DFT (r2SCAN) predicts that the HfIn (110) surface [P4/mmm, No. 123] has a surface energy γ of 1.38 J/m2. DFT (r2SCAN) predicts that the (301) surface of LuCoO3 perovskite [Pnma] (no spin) (remark: may be polar) has a surface energy γ of 2.00 J/m2. DFT (r2SCAN) predicts that C3Mg2 [C2/m, No. 12] has a total magnetic moment per atom of 0.00 μB per atom. r2SCAN+rVV10 gives Nb3Ga [P42/n] a computed electronic band gap of 0.00 eV. When Nb3Ga (phase not stated) is measured, the band gap is 0 eV (a metal, no gap). DFT (r2SCAN) predicts that CaCe2P3 [P-3m1] has a density of 4.53 g/cm³, an energy relative to competing phases of 13 meV/atom, a cohesive energy of 4.96 eV per atom and a N(EF) of 1.52 per eV per atom. DFT (r2SCAN) predicts that Ba2CaO3 [P-3m1] has a computed electronic band gap of 2.71 eV. DFT (r2SCAN) gives AcZn [Pm-3m] a mean atomic volume of 29.7 A^3/atom. DFT (r2SCAN) predicts that Cu2Ge2Sm [I4/mmm, No. 139] has a heat of formation of -0.58 eV per atom. the study of a defect (r2SCAN, against HSE06's band edges) predicts that Ag(i) in Al2GeN4Zn [I-42m, No. 121] has a formation energy of the defect with the Fermi level at mid-gap, under growth conditions that favour it of 6.26 eV and a mid-gap formation enthalpy ΔHf of the Ag interstitial (Δμ_Ag = 0 relative to the element) of 6.07 eV. DFT (r2SCAN) gives CaS4SnZn [Fdd2, No. 43] a density of 3.59 g/cm³, an energy relative to competing phases of 54 meV/atom and a cohesive energy of 3.80 eV per atom. G0W0@r2SCAN predicts that tetragonal CaO6Sr2W has a computed fundamental band gap from G₀W₀ of 5.12 eV. Measurements on CaO6Sr2W (P21/c) find a band gap of 3.6 eV (powder, diffuse reflectance). hybrid DFT (HSE06) predicts that AgCdCuSe4Si [Pc, No. 7] has a computed min. direct gap of 1.50 eV. DFT (r2SCAN) predicts that the Ca2In2O5 (001) surface [Pnma, No. 62] has a CO adsorption energy at a metal or metalloid cation site of -0.36 eV. r2SCAN+rVV10 predicts that the FeNb6Rh (211) surface [Pm-3, No. 200] has a surface energy γ of 2.88 J/m2. rev-vdW-DF2 predicts that HfSnTe4 [Cmc2_1, No. 36] has a total magnetic moment per atom of 0.00 μB per atom. DFT (r2SCAN) predicts that the omega-phase Zr (11-20) surface has a work function of 4.19 eV. Measurements on Zr (α, P63/mmc) find a work function of 4.05 eV.